1. tetragonal Ag2GaAlO4 [I-4]: r²SCAN average volume per atom 13 Å³/atom
2. IrRh2Co4Ni [I4/mmm]: r²SCAN average volume per atom 12 Å³/atom
3. orthorhombic Sr2CuS3 [Immm]: MACE-MPA-0 (machine-learned potential) average volume per atom 24 Å³/atom
4. rock salt InN: r²SCAN average volume per atom 13 Å³/atom; vs measured: InN (P63mc): volume 15.39 Å³/atom (diffraction)